Simulation summary

We ran WC on wurtzite aluminum nitride in P6₃mc (+1.12% shear strain between [1-100] and [0001]) and found that its calculated E_g^dir is 4.183 eV. Experiment gives unstrained AlN (2H, P63mc) a band gap of 6.2 eV (direct).
When SnGeSi14 in P-42m is calculated with SCAN, the calculated E_g^dir is 0.523 eV.
We ran PBE0@PBE on monoclinic Ga1 In1 S3 in C2/m (+2% biaxial strain in the (100) plane, other dimensions held) and found that its calculated E_g^dir is 1.993 eV. When unstrained Ga1 In1 S3 (P61) is measured, the band gap is 2.73 eV (imaging spectroscopic ellipsometry).
We ran GGA-PBEsol on hexagonal tungsten dinitride (WN₂) in P6̄m2 (-1% uniaxial strain along [1-100]) and found that its calculated E_g^dir is 1.405 eV.
We ran PW91 on rhombohedral N8 Si3 Zr3 in R3̄m (+1.5% uniaxial strain along [11-20]) and found that its calculated E_g^dir is 1.515 eV.
When GaB4P5 in Cm (+2.4% biaxial strain in the (001) plane, other dimensions held) is calculated with HSE06@PBE, the calculated E_g^dir is 1.452 eV.
We ran HSE on hexagonal Al2 N1 P1 in P6̄m2 and found that its calculated E_g^dir is 1.518 eV.
We ran r²SCAN+rVV10 on LaLuAl2O6 in I-42m (+2% uniaxial strain along [110]) and found that its calculated E_g^dir is 4.373 eV.